Computed values

KRb3Ni2O4 [Amm2]
functional: hybrid DFT (HSE06)
largest spin moment on one atom: 1.414 μB

rock-salt NaBr [Fm-3m], -3.6% biaxial strain in the (001) plane, other dimensions held
functional: DFT (PBEsol)
lowest optical phonon at the zone centre (negative if imaginary): 129.5 cm⁻¹
mean electronic relative permittivity: 3.023
long-wavelength refractive index (mean over directions): 1.739
birefringence (extraordinary less ordinary index): 0.003
expt.: unstrained NaBr (Fm-3m): electronic permittivity 2.64 (square of refractive index), refractive index 1.6412 (at 589.3 nm)

InGa3N4 [P3m1]
functional: DFT (r2SCAN)
shear modulus (Hill average): 90.99 GPa
Young's modulus (Hill average): 232.9 GPa
elastic constant C11: 303.8 GPa
elastic constant C12: 117.1 GPa
elastic constant C13: 95.90 GPa

2H delafossite copper aluminum oxide
functional: GW (G0W0@PBE)
calculated smallest direct gap: 3.455 eV

chalcopyrite silver indium sulfide [I-42d]
functional: DFT (PBEsol)
remark: doubtful: the gap is so narrow that the bands may be inverted
hole mass (harmonic mean over directions): 0.145 m_e

CdGe2Cl6 [P-3m1]
functional: DFT (LDA)
remark: doubtful
hole mass (harmonic mean over directions): 2.212 m_e

FeCoNiPt [P4/mmm]
functional: WC
magnetic moment: 1.4 μB/atom
expt.: Fe0.25Co0.25Ni0.25Pt0.25 (alloy, Fm-3m): saturation moment per atom 1.456 μB (50 K, isothermal magnetization curve)

HgZnSeTe [P3m1], in the unit cell of CdZnSeTe
functional: DFT (PBEsol)
mean distance to the nearest neighbour: 2.538 Å
mean distance from the Hg site to its 4 nearest neighbours: 2.689 Å

In2Sc3N5 [C2/m]
functional: DFT (PBEsol)
hole mass (harmonic mean over directions): 0.498 m_e

In7AlN8 [Pm], -0.5% (001) biaxial strain
functional: GFN1-xTB (tight binding)
volume: 17 Å³/atom

α-Si3N4 [P31c], -1.2% uniaxial strain along [0001]
functional: DFT (PBE)
electron effective mass: 0.70 m_e
expt.: Si3N4 (amorphous): electron mass 0.5 m_e (film, approximate value)

FeCoSi [P-3m1], -1.2% (0001) biaxial strain
functional: DFT (PBE)
remark: doubtful
energy relative to the unstrained cell: 4.959 meV/atom

NbW3TiN5 [P3m1]
functional: DFT (PBE)
density of states within about 0.2 eV of the Fermi level: 0.461 states/eV per atom

MoCo3 [Pm-3m]
functional: DFT (PBEsol)
density: 10.21 g/cm³
mean distance to the nearest neighbour: 2.503 Å
lattice constant a: 3.540 Å
mean distance from the Mo site to its 12 nearest neighbours: 2.503 Å

Cd2STe [P4/mmm]
functional: DFT (r2SCAN)
volume: 24 Å³/atom

niobium carbide [P-6m2], in the unit cell of NbN
functional: DFT (r2SCAN)
density of states within about 0.2 eV of the Fermi level: 0.691 states/eV per atom

WMoSe3Te [P3m1]
functional: rev-vdW-DF2
volume: 22 Å³/atom

Nb2Mo2SSe7 [P3m1], -1% (0001) biaxial strain
functional: PBE+D3(BJ)
density of states within about 0.4 eV of the Fermi level: 0.393 states/eV per atom
energy relative to the unstrained cell: 2.855 meV/atom
mean in-plane stress, positive in tension: -2.160 GPa

Sn2GeSi7 [Cm], biaxially strained by +2% in the (010) plane, cell otherwise fixed
functional: DFT (PBE)
calculated smallest direct gap: 0.510 eV

WMo [Pmm2]
functional: DFT (PBEsol)
longest distance from W to its first shell of neighbours: 2.725 Å

LiInOTe [Pmm2], -0.8% (001) biaxial strain
functional: DFT (LDA)
calculated band gap: 0.0 eV

Ta2V3CN4 [Cm]
functional: PBE+rVV10L
calculated band gap: 0.0 eV

AgAuS [Cmcm]
functional: MS2
remark: doubtful: it relaxed to a cell whose proportions differ from the given one's by over 8%
calculated band gap: 0.7 eV

Mn6AgZnN2 [P4/mmm]
functional: SevenNet-0 (machine-learned potential)
lowest optical phonon at the zone centre (negative if imaginary): 76.75 cm⁻¹

Co2Pd [P-3m1], +0.75% (0001) biaxial strain
functional: DFT (PBE)
density of states within about 0.2 eV of the Fermi level: 0.798 states/eV per atom
mean Fermi velocity: 4.010 10⁵ m/s
spin polarisation near the Fermi level: -60.40 %
largest spin moment on one atom: 1.772 μB

K2VW5O18 [Cmmm]
functional: DFT (r2SCAN)
magnetic moment: 0.0 μB/atom

FeCo2Pd4 [R-3m]
functional: DFT (PBEsol)
density: 10.80 g/cm³
mean distance to the nearest neighbour: 2.591 Å
lattice constant a: 2.667 Å
lattice constant c: 44.88 Å
mean distance from the Pd site to its 12 nearest neighbours: 2.661 Å

Sc8YInN10 [P-1]
functional: DFT (PBE)
volume: 12 Å³/atom

silver sulfide [Fm-3m]
functional: MACE-MPA-0 (machine-learned potential)
volume: 20 Å³/atom
expt.: Ag2S (P21/c): volume 18.90 Å³/atom (diffraction)

Ga3Al5As8 [P3m1]
functional: DFT (PBE)
hole mass (harmonic mean over directions): 0.179 m_e

CdZnW2O8 [P2], -1% (001) biaxial strain
functional: DFT (PBEsol)
volume: 12 Å³/atom

In6P5As [C222], +1.2% (001) biaxial strain
functional: DFT (r2SCAN)
electron effective mass: 0.06 m_e